Computed values

formula & space group & theory & average volume per atom [A^3/atom] & experimental value \\
\hline
Ti$_{2}$CO$_{2}$ & I$\bar{4}$m2 & optB88-vdW & 12.9 & - \\
MgZnSnSe4 & Aem2 & PET-MAD-S 1.6 (machine-learned potential) & 27.2 & - \\
MgO & Fm-3m & r²SCAN+D4 & 9.2 & volume 9.34 Å³/atom (diffraction) \\
Hf$_{3}$Ti$_{3}$Mo$_{2}$N$_{4}$ & C2 & GGA-PBEsol & 13.4 & - \\
germanium & Cmcm & DFT-LDA & 21.8 & Ge (Fd-3m): volume 22.64 Å³/atom (298 K, diffraction) \\
fcc rhodium & - & MACE-MPA-0 (machine-learned potential) & 14.1 & volume 13.75 Å³/atom (diffraction) \\
niobium diarsenide & C2/m & GGA-PBE & 18.4 & volume 18.01 Å³/atom (295 K, diffraction) \\
zirconium dodecaboride & Fm$\bar{3}$m & GGA-PBEsol & 7.7 & volume 7.81 Å³/atom (140 K, diffraction) \\
nickel monoaluminide & R$\bar{3}$m & SevenNet-l3i5 (machine-learned potential) & 12.5 & NiAl (Pm-3m): volume 11.96 Å³/atom (diffraction) \\
NaBa3BiO6 & R-3c & MACE-MPA-0 (machine-learned potential) & 18.1 & - \\
Mo$_{4}$GaS$_{8}$ & F$\bar{4}$3m & SevenNet-0 (machine-learned potential) & 18.2 & volume 17.77 Å³/atom (diffraction) \\
Zn$_{2}$SSe & P3m1 & r²SCAN & 21.1 & - \\
InGaO$_{3}$ & Cm & GGA-PBEsol & 12.0 & InGaO3 (P63/mmc): volume 11.42 Å³/atom (diffraction) \\
YTi$_{2}$AlN$_{4}$ & P$\bar{4}$2m & PET-MAD-S 1.6 (machine-learned potential) & 12.9 & - \\
In$_{2}$GaAlO$_{6}$ & R3 & MACE-MPA-0+D3(BJ) (machine-learned potential) & 10.8 & - \\
aluminum & C2/m & MACE-MPA-0 (machine-learned potential) & 16.5 & Al (Fm-3m): volume 16.60 Å³/atom (diffraction) \\